| Crystal | Symmetry | System | expt. | Theory | Result |
|---|---|---|---|---|---|
| cubic CdSe | F-43m | +1% uniaxial strain along [110] | unstrained CdSe (P63mc): volume 28.05 Å³/atom (diffraction) | bond-order (force field) | volume 27.7 Å³ per atom |
| hexagonal Ba1 S1 | P6_3/mmc | started as wurtzite | Ba1 S1 (NaCl structure, Fm-3m): smallest direct gap 3.94 eV (2 K, at X) | HSE03 | computed smallest direct gap 3.340 eV |
| InAlPBi | R3m | on the lattice of InAlPSb | - | GGA-PBEsol | computed band gap 0.00 eV |
| PbRuO3 | R3m | on the lattice of PbZrO3 | - | GGA-PBE | largest spin moment on one atom 1.342 μB |
| tetragonal Se1 Sn1 Te1 Zn1 | P4/mmm | - | - | PET-MAD-S 1.6 (machine-learned potential) | shear modulus (Hill average) 29.36 GPa; Young's modulus (Hill average) 74.26 GPa; elastic constant C11 105.1 GPa; elastic constant C12 46.54 GPa; elastic constant C13 22.82 GPa; elastic constant C33 86.45 GPa |
| monoclinic Nb3 O8 Ti1 | C2/m | - | - | SevenNet-l3i5 (machine-learned potential) | volume 11.9 Å³ per atom |
| half-Heusler ZrCoBi | - | - | - | CHGNet 0.3.0 (machine-learned potential) | volume 20.4 Å³ per atom |
| cubic Ga4 N1 P3 | P-43m | - | - | PET-OMAD-S (machine-learned potential) | formation energy -0.32 eV per atom |